{"compound": "Sc6SnTe4S", "space_group": "#12", "method": "OFR2", "calculated bandgap [eV]": 0.00}
{"compound": "SrAgPb", "space_group": "#189", "method": "HSE12s", "calculated bandgap [eV]": 0.00}
{"compound": "FeGaI6", "space_group": "#8", "method": "rev-vdW-DF2", "volume per atom [Å^3/atom]": 42.1}
{"compound": "K2ScH5", "space_group": "#123", "method": "DFT (PBEsol)", "θD from elastic constants [K]": 318.0}
{"compound": "CdSc2S4", "space_group": "#166", "method": "HSE06+D3", "ρ [g cm⁻³]": 3.683, "mean nearest-neighbor separation [Å]": 2.568, "length of lattice vector a [Å]": 3.756, "c-axis length [Å]": 36.60, "average distance from the Sc site to its 6 nearest neighbors [Å]": 2.611}
{"compound": "C11b Cr2Al", "system": "uniaxially strained by +1% along [001]", "method": "DFT-LDA", "DOS within ~0.2 eV of EF [states/eV per atom]": 0.834, "mean magnitude of the group velocity on the Fermi surface [10⁵ m/s]": 2.828, "strain energy per atom [meV per atom]": 0.929, "uniaxial stress (tension positive) [GPa]": 2.488}
{"compound": "Ba2SrBr6", "space_group": "#189", "method": "DD-RSH-CAM", "calculated bandgap [eV]": 5.89}
{"compound": "rock-salt strontia", "space_group": "#225", "system": "(110) in-plane biaxial strain of +3%", "experiment": "unstrained SrO (Fm-3m): volume 17.19 Å³/atom (298 K, diffraction)", "method": "r2SCAN meta-GGA", "volume per atom [Å^3/atom]": 18.0}
{"compound": "Li3CrO3H3", "space_group": "R3", "system": "on the lattice of Li3MoO3H3", "method": "DFT (PBEsol)", "calculated Eg (direct) [eV]": 1.654}
{"compound": "La3LuSc2O9", "space_group": "P3m1", "system": "-3% biaxial strain in the (0001) plane", "method": "B3PW91", "calculated bandgap [eV]": 4.93}
{"compound": "Pb3GeO", "space_group": "Pm-3m", "method": "DFT (PBEsol)", "remark": "doubtful", "DOS within ~0.2 eV of EF [states/eV per atom]": 0.266}
{"compound": "VTe2", "space_group": "P63mc", "system": "+0.75% biaxial strain in the (0001) plane", "method": "r²SCAN+rVV10", "DOS within ~0.2 eV of EF [states/eV per atom]": 0.712, "degree of spin polarisation around EF [%]": 74.94, "largest single-site spin moment (m_max) [Bohr magnetons]": 1.622}
{"compound": "L10 TiIr", "system": "uniaxially strained by +0.8% along [110]", "experiment": "unstrained TiIr (P4/mmm): volume 14.74 Å³/atom (diffraction)", "method": "r2SCAN meta-GGA", "volume per atom [Å^3/atom]": 14.9}
{"compound": "Pb3SiO5", "space_group": "#140", "system": "using the Ba3SiO5 cell parameters", "method": "HSE06 hybrid DFT", "mean nearest-neighbor separation [Å]": 2.031}
{"compound": "Hf2AlN", "space_group": "R3m", "method": "PET-OMAD-S (machine-learned potential)", "elastic constant C44 [GPa]": 92.19, "isotropic Poisson ratio (VRH)": 0.255, "aggregate compressional wave velocity VP [km s⁻¹]": 4.967, "polycrystalline transverse sound velocity [km s⁻¹]": 2.849, "θD from elastic constants [K]": 377.9}
{"compound": "Sc2Ge2O5", "space_group": "#164", "method": "HSE06 hybrid DFT", "strong-absorption onset (α = 10 μm⁻¹) [eV]": 1.701, "reflectance at 589 nm [%]": 21.88, "refractive index at a wavelength of 589 nm": 2.666, "extinction coefficient at 589 nm": 0.460, "refractive index at a wavelength of 193 nm": 2.511, "extinction coefficient at 193 nm": 1.995}
{"compound": "GeSb3", "space_group": "R-3m", "method": "PET-MAD-S 1.6 (machine-learned potential)", "elastic constant C11 [GPa]": 88.24, "elastic constant C12 [GPa]": 29.69, "elastic constant C13 [GPa]": 20.16, "elastic constant C33 [GPa]": 26.48, "elastic constant C44 [GPa]": -0.19}
{"compound": "PbO", "space_group": "Fm-3m", "method": "r2SCAN meta-GGA", "aggregate compressional wave velocity VP [km s⁻¹]": 3.839, "polycrystalline transverse sound velocity [km s⁻¹]": 1.973, "θD from elastic constants [K]": 252.1}
{"compound": "cubic BaTiO3", "space_group": "Pm-3m", "experiment": "band gap 3.41 eV (thermal gap from high-temperature equilibrium conductivity (above 600 C), conductivity minimum vs PO2)", "method": "GW (G₀W₀@PBEsol)", "calculated bandgap [eV]": 3.14}
{"compound": "BaCaAg2Te2F2", "space_group": "#99", "system": "using the BaSrAg2Te2F2 cell parameters", "method": "GW (G₀W₀@PBEsol)", "calculated Eg (direct) [eV]": 2.047}
{"compound": "PbGeSi3", "space_group": "#12", "method": "DFT-LDA", "calculated bandgap [eV]": 0.00}
{"compound": "LaRuGa3", "space_group": "#107", "method": "PBEsol+DMFT", "maximum dynamically screened moment of a d shell in the paramagnetic state [Bohr magnetons]": 0.118, "maximum instantaneous local moment of a d shell [Bohr magnetons]": 1.467, "ratio of the quasiparticle effective mass to the band mass": 1.087}
{"compound": "UAgAl", "space_group": "#194", "method": "HSE06 hybrid DFT", "remark": "doubtful: it includes the strain energy of another functional's geometry", "formation energy from the elements [eV atom⁻¹]": -0.24}
{"compound": "Mg2Cd3S3Se2", "space_group": "#44", "method": "DFT (PBEsol)", "directional harmonic mean hole mass ⟨1/mh*⟩⁻¹ [mₑ]": 0.431}
{"compound": "ZrPo", "space_group": "#194", "system": "uniaxially strained by +1% along [1-100]", "method": "r2SCAN meta-GGA", "remark": "doubtful", "mean magnitude of the group velocity on the Fermi surface [10⁵ m/s]": 3.513}
{"compound": "SbNiF6", "space_group": "#148", "system": "external pressure of 6 GPa", "method": "TM", "net magnetic moment μ [μB per atom]": 0.15}
{"compound": "BaAuSn", "space_group": "P-6m2", "method": "DFT (PBEsol)", "DOS within ~0.2 eV of EF [states/eV per atom]": 0.492, "mean magnitude of the group velocity on the Fermi surface [10⁵ m/s]": 4.919, "Hill-averaged shear modulus GH [GPa]": 20.31, "Young's modulus (Voigt–Reuss–Hill average) [GPa]": 52.61, "elastic constant C11 [GPa]": 100.8, "elastic constant C12 [GPa]": 46.17}
{"compound": "silicon carbide (SiC)", "space_group": "#156", "system": "(11-20) in-plane biaxial strain of -1%", "experiment": "unstrained SiC (3C, F-43m): smallest direct gap 6.0 eV (298 K)", "method": "r²SCAN50", "calculated Eg (direct) [eV]": 6.609}
{"compound": "Fe3Ni", "space_group": "#10", "method": "BEEF-vdW", "volume per atom [Å^3/atom]": 11.7}
{"compound": "CrB-type ScSi", "space_group": "Cmcm", "system": "at 2 GPa", "method": "r2SCAN meta-GGA", "DOS within ~0.2 eV of EF [states/eV per atom]": 0.478, "mean magnitude of the group velocity on the Fermi surface [10⁵ m/s]": 4.650}
{"compound": "TlSeS", "space_group": "#14", "method": "HSE06 hybrid DFT", "formation energy from the elements [eV atom⁻¹]": -0.03}
{"compound": "NiAgRu6", "space_group": "#10", "method": "MACE-MPA-0 (machine-learned potential)", "volume per atom [Å^3/atom]": 14.0}